Simulation summary

WSnO5 [#6], -1.2% strain applied along the [100] axis by SevenNet-0 (machine-learned potential) → elastic strain energy 1.384 meV atom⁻¹, σ (uniaxial, tension positive) -2.639 GPa
Zn2CdS3 [#146], (0001) biaxial strain, ε = +1% by DFT-PBE → calculated minimum vertical band gap 1.560 eV
CrMoN2 [P-3m1], +1% biaxial strain in the (0001) plane by MACE-MPA-0 (machine-learned potential) → elastic strain energy 3.742 meV atom⁻¹, mean in-plane normal stress in the tension-positive convention 6.275 GPa
TlAl7 [R-3m] by PET-MAD-S 1.6 (machine-learned potential) → mean atomic volume 18.0 Å³/atom
VFe3N [P4/mmm] by DFT-PBEsol (remark: doubtful) → mean atomic volume 10.3 Å³/atom
Nb3WC2 [Cm], +1% uniaxial strain along [001], other dimensions held by DFT-PBEsol → electronic density of states near the Fermi level (within about 0.2 eV) 0.388 states/eV per atom, elastic strain energy 1.840 meV atom⁻¹, σ (uniaxial, tension positive) 4.680 GPa
inverse perovskite SnCa3O, +1.5% biaxial strain in (001), no Poisson relaxation by DFT-HSE06 → calculated minimum vertical band gap 0.378 eV
ordered TiGe0.5Si0.5 [#123], pressurized to 8 GPa by DFT (LDA) → electronic density of states near the Fermi level (within about 0.2 eV) 0.558 states/eV per atom, mean Fermi velocity ⟨vF⟩ 4.511 10⁵ m/s
HgCd2Se3 [#156] by DFT-r2SCAN → mean atomic volume 29.2 Å³/atom
monoclinic sodium carbonate by DFT-PBEsol (remark: without LO-TO splitting) → highest Γ-point phonon frequency 1439 cm^-1 [measured: Na2CO3 (C2/m): highest zone-centre phonon 1425 cm⁻¹ (film, 80 K, infrared absorption)]
ZrCu [#8] by DFT-PBE → mean atomic volume 17.6 Å³/atom
high quartz (silica) by PBE+D3(BJ) → mean atomic volume 13.8 Å³/atom [measured: volume 13.23 Å³/atom (diffraction)]
2H-aluminum nitride, uniaxial strain ∥ [11-20]: -4.5%, transverse dimensions constant by DFT-PBE → harmonic average of the effective mass of holes over crystal directions 0.816 m0, elastic strain energy 27.37 meV atom⁻¹, σ (uniaxial, tension positive) -18.84 GPa
molybdenum digermanide [#62], +1% strain applied along the [001] axis by DFT-PBE → mean atomic volume 16.1 Å³/atom [measured: unstrained MoGe2 (Pnma): volume 15.65 Å³/atom (diffraction)]
Pd5Pt3Si8 [#6] by DFT-r2SCAN → electronic density of states near the Fermi level (within about 0.4 eV) 0.242 states/eV per atom
Ba2BiSbO6 [Fm-3m] by DFT-r2SCAN → CBM effective mass 0.33 m0
alpha-Bi2SeO5 [Aem2], -3% biaxial strain in the (100) plane by r2SCAN+D4 → harmonic average of the effective mass of holes over crystal directions 1.887 m0
In5Sc3N8 [P222] by DFT-PBEsol → harmonic average of the effective mass of holes over crystal directions 1.652 m0, ΔE vs. Cmm2 order 3.549 meV atom⁻¹
SnCdSe2 [#187], pressurized to 1.5 GPa by rVV10 → mean atomic volume 32.6 Å³/atom
Mn3Ru3In2C2 [P4mm], +2.4% shear strain between [001] and [110] by DFT-PBEsol → electronic density of states near the Fermi level (within about 0.2 eV) 0.650 states/eV per atom, spin polarisation in the vicinity of the Fermi level -20.76 %, highest spin moment of any atom 2.539 μ_B, elastic strain energy 2.113 meV atom⁻¹, shear stress τ 2.232 GPa
Sr2ZnOsO6 [P4/mmm] by DFT-PBEsol → electronic density of states near the Fermi level (within about 0.2 eV) 0.581 states/eV per atom
InAsNi2O6 [#146] by DFT-PBEsol → softest optical mode frequency at q = 0 (negative if unstable) 146.2 cm^-1
AlCuNb2 [#47], (001) biaxial strain, ε = +2% by LDA (VWN) → electronic density of states near the Fermi level (within about 0.2 eV) 0.700 states/eV per atom, mean Fermi velocity ⟨vF⟩ 3.675 10⁵ m/s
Sn2Ge2SeS2Te [#6], -0.8% strain applied along the [001] axis by PBE0@PBE (remark: doubtful: the k-points may have missed a band edge, or a crossing of bands) → calculated band gap Eg 1.32 eV